CaBe$_2$CS [P3m1, no. 156], +1.2% biaxial strain in the (0001) plane by PBE (remark: without LO-TO splitting) → ω$_{max}$(Γ) 842 1/cm
WC-type MoP, at 10 GPa by PBEsol → mean atomic volume 13.6 A^3/atom; vs expt.: MoP (P-6m2) at ambient pressure: volume 14.35 Å³/atom (diffraction)
NaLaZr$_2$O$_6$ [P4/mmm, no. 123] by LAK → theoretical direct gap E$_g$,dir 4.064 eV
4H-SiC [P6$_3$mc, no. 186], -1.6% biaxial strain in the (0001) plane by PBEsol+D3(BJ) → strain energy 10.33 meV/atom, half-trace of the in-plane stress tensor (compression negative) -10.39 GPa
Hf5WN6 [P4/mmm] by PBEsol → mean atomic volume 11.1 A^3/atom
ReMo$_3$S$_8$ [Imm2, no. 44] by GFN1-xTB (tight binding) (remark: doubtful: it relaxed to a cell whose proportions differ from the given one's by over 8%) → mean atomic volume 17.7 A^3/atom
In$_4$PAs$_2$Sb [Cm, no. 8] by PBEsol → mean atomic volume 28.8 A^3/atom
Cu6ZnGe [P-6m2], +1.6% biaxial strain in the (0001) plane by LDA (VWN) → near-Fermi-level density of states (DOS, window half-width ≈ 0.2 eV) 0.322 states/eV per atom
pyrochlore La$_2$Ti$_2$O$_7$, +2% biaxial strain in the (110) plane by PET-MAD-S 1.6+D3(BJ) (machine-learned potential) → strain energy 10.64 meV/atom, half-trace of the in-plane stress tensor (compression negative) 6.389 GPa
CdZn4SSe4 [R3m] by r2SCAN → theoretical direct gap E$_g$,dir 1.243 eV
RuSb$_4$ [P-1, no. 2] by PET-OMAD-S (machine-learned potential) → shear modulus (VRH average) 43.98 GPa, isotropic Young's modulus in the Voigt–Reuss–Hill (VRH) scheme 112.5 GPa, ν$_{VRH}$ 0.279, isotropic aggregate V$_P$ 4.292 km/s, transverse wave speed c$_T$ in a polycrystalline solid 2.378 km/s, Debye temperature from elastic constants 269.3 K
PtCo$_2$NiSi$_8$ [R3m, no. 160] by AM05 (remark: doubtful: it includes the strain energy of another functional's geometry) → E$_f$ -0.55 eV per atom
WSSe [R3m, no. 160] by PBE+D3(BJ) → bulk elastic modulus 62 GPa
GeSi$_3$ [P3m1, no. 156], +2.4% biaxial strain in the (0001) plane, other dimensions held by GLLB-SC → average electron effective mass 0.29 m_e
CaF$_2$ [Pmc2$_1$, no. 26], +1.12% shear strain between [100] and [010] by PBE (remark: without LO-TO splitting) → ω$_{max}$(Γ) 391 1/cm; vs expt.: unstrained CaF2 (fluorite, Fm-3m): highest zone-centre phonon 323 cm⁻¹ (single crystal, 300 K, Raman spectroscopy)
WO$_3$ [Pm-3m, no. 221], -1% uniaxial strain along [110] by PBEsol → strain energy 1.042 meV/atom, uniaxial stress σ (positive in tension) -2.306 GPa